r2SCAN run on La3V2N6 [I4/mmm] finished: unit cell dimension a = 3.901 angstrom, lattice constant c = 19.99 angstrom, ρ = 6.580 g cm⁻³, mean nearest-neighbor separation = 2.079 angstrom [measured: a = 3.905, c = 20.215 Å (diffraction)]
PBEsol run on NiCo6Pt [P-6m2] finished: arithmetic mean of the Voigt and Reuss shear moduli = 120.9 GPa, Young's modulus (Voigt–Reuss–Hill average) = 311.6 GPa, elastic stiffness coefficient c11 = 418.2 GPa, elastic stiffness coefficient c12 = 178.2 GPa, elastic stiffness coefficient c13 = 141.4 GPa, elastic stiffness coefficient c33 = 458.1 GPa
PBEsol run on Al3As6Ga2In [P3m1, trigonal], uniaxially strained by +1.6% along [11-20] finished: conduction-band effective mass = 0.09 mₑ
HSE06 run on TaNbV2C3 [R3m] finished: enthalpy of formation = -0.60 eV per atom
BEEF-vdW run on In6AlSb7 [R3m], +0.75% uniaxial strain along [1-100] finished: total energy per atom referenced to zero strain = 0.306 meV/atom, uniaxial normal stress (compression negative) = 0.371 GPa
HSE06 run on defect chalcopyrite manganese gallium selenide, uniaxially strained by -0.5% along [001] finished: avg. transverse strain ε_T = 0.201 %
LDA run on LiCoCl3 [Cmc21], spins alternating (001) planes (remark: doubtful: it includes the strain energy of another functional's geometry) finished: E − E(FM start) = 1.56 meV per Co atom
r2SCAN run on IrMn [P4/mmm, tetragonal] finished: enthalpy of formation = -0.32 eV per atom